DFT results

## W3N8 (Cmmm), -0.5% biaxial strain in the (100) plane
PBE results
mean atomic volume: 12.2 Å3/atom

## β-quartz silica, under uniaxial strain of -1.5% in the [0001] direction
non-SCC DFTB (tight binding) results
mean atomic volume: 13.0 Å3/atom
observed: unstrained SiO2 (P6222): volume 13.23 Å³/atom (diffraction)

## W3NbS2Se6 (P3m1, No. 156)
GFN1-xTB (tight binding) results
mean atomic volume: 18.0 Å3/atom

## Pb2HfTiO6 (R3m)
PBE+U results
mean atomic volume: 13.7 Å3/atom

## ordered Sn0.2Si0.8C (R3m, No. 160), +1% isotropic strain within the (0001) plane
PBE results
mean atomic volume: 11.8 Å3/atom

## ScTiBi2O6 (Amm2, No. 38)
AM05 results
mean atomic volume: 13.4 Å3/atom

## ordered In0.5Ga0.5P (P3m1, No. 156)
PBE+D3 results
mean atomic volume: 23.3 Å3/atom

## WTiS2Se2 (P3m1, No. 156)
r²SCAN+D3(BJ) results
mean atomic volume: 19.8 Å3/atom

## In2PN (R3m, No. 160)
r2SCAN results
mean atomic volume: 20.4 Å3/atom

## PbSi4 (R3m, No. 160)
WC results
mean atomic volume: 23.7 Å3/atom

## ordered CdS0.5Te0.5 (R3m, No. 160)
LDA results
mean atomic volume: 27.9 Å3/atom

## GaIn2N2As (Imm2, No. 44)
PBEsol results
mean atomic volume: 17.4 Å3/atom